Simulation summary

[GLLB-SC] CaHgBr2 (space group R-3m): harmonic mean of the directional hole effective masses = 2.006 mₑ
[optPBE-vdW] TaTiSn2C4 (space group P3m1): formation enthalpy = 0.34 eV atom⁻¹
[GFN1-xTB (tight binding)] Ga3AlN4 (space group Amm2), +3% uniaxial strain along [001]: strain-induced change in total energy = 3.550 meV/atom, uniaxial normal stress (compression negative) = 3.015 GPa
[GGA-PBEsol] Zn3Cu (space group I4/mmm): wavenumber of the lowest-lying optical phonon at the Brillouin zone centre (negative if imaginary) = 140.0 cm⁻¹
[vdW-DF-cx] W2Ta (space group Cmmm): density of electronic states g(E) within roughly 0.2 eV on either side of the Fermi level = 0.428 states/eV per atom
[DFT-LDA] LiAg3TiSeS3 (space group R3m) (remark: doubtful: it includes the strain energy of another functional's geometry): mixing energy relative to LiAg3TiSe4 and LiAg3TiS4 in the P-43m structure = -0.974 meV/atom
[WC] Zr5Ag (space group P4/mmm): density of electronic states g(E) within roughly 0.2 eV on either side of the Fermi level = 1.127 states/eV per atom
[r²SCAN+D3(BJ)-ATM] Mg2Sc2N2SO (space group I4/mmm): average volume per atom = 12.2 Å³/atom
[r²SCAN+rVV10] Mn2Ga2S5 (space group P-3m1) (remark: not the ground state): unit cell dimension a = 3.682 Å, lattice parameter c = 15.25 Å, mass density = 3.798 g cm⁻³, mean nearest-neighbour distance = 2.344 Å; vs experiment: a = 3.72 Å (295 K, powder XRD), density 3.73 g/cm³ (trigonal)
[r²SCAN+rVV10] TiV2MoO6 (space group R3), +2.4% biaxial strain in the (11-20) plane, other dimensions held (remark: doubtful: the gap is so narrow that the bands may be crossed or inverted): theoretical electronic band gap = 0.10 eV
[GGA-PBEsol] MgTl2Cl4 (space group C2/m): CBM effective mass = 0.80 mₑ
[GGA-PBEsol] MnCo2In3 (space group P4/mmm): density of electronic states g(E) within roughly 0.4 eV on either side of the Fermi level = 0.766 states/eV per atom, electron spin polarization in an energy window around EF = -7.70 %, highest phonon frequency at q = 0 for the cell used in the calculation = 226.1 cm⁻¹, maximum local spin moment = 3.077 μB
[r²SCAN+SOC] V2H (space group C2/m) (remark: doubtful: it includes the strain energy of another functional's geometry): formation enthalpy = -0.18 eV atom⁻¹
[HSE06 hybrid DFT] In3GaP2As2 (space group Amm2), +2.25% shear strain between [100] and [010]: theoretical lowest direct bandgap = 0.752 eV, strain-induced change in total energy = 0.983 meV/atom, shearing stress (τ) = 0.546 GPa
[PET-OMat-S (machine-learned potential)] LaAuZnGa2 (space group I-4m2): bulk modulus B = 78 GPa
[HSE06 hybrid DFT] KHBr2 (space group R-3m): theoretical electronic band gap = 5.60 eV
[rev-vdW-DF2] PbSi6C7 (space group I-4m2): theoretical electronic band gap = 0.72 eV
[optB88-vdW] Ta2AuAl (space group Cmm2): average volume per atom = 17.3 Å³/atom
[DFT-LDA] InSb3N2As2 (space group P3m1) (remark: doubtful: it relaxed to a cell whose proportions differ from the given one's by over 8%): average volume per atom = 23.6 Å³/atom
[r2SCAN meta-GGA] Ba2AuO2F (space group R-3m) (remark: without LO-TO splitting): highest optical phonon frequency at Γ = 587 cm⁻¹
[rVV10] InGa3Te2S2 (space group P3m1), +2.25% shear strain between [1-100] and [11-20]: theoretical electronic band gap = 0.00 eV
[HSE06 hybrid DFT] SrMgPd2Zn2 (space group P-3m1): average volume per atom = 20.7 Å³/atom
[r2SCAN meta-GGA] In2NP (space group P3m1), +1.5% biaxial strain in the (0001) plane, other dimensions held: mean nearest-neighbour distance = 2.309 Å, shortest N–neighbor distance in the first coordination shell = 2.159 Å, longest N–X distance (X = first-shell neighbor) = 2.321 Å
[HSE06 hybrid DFT] RhAl3 (space group P63/mmc) (remark: doubtful: it includes the strain energy of another functional's geometry): formation enthalpy = -0.80 eV atom⁻¹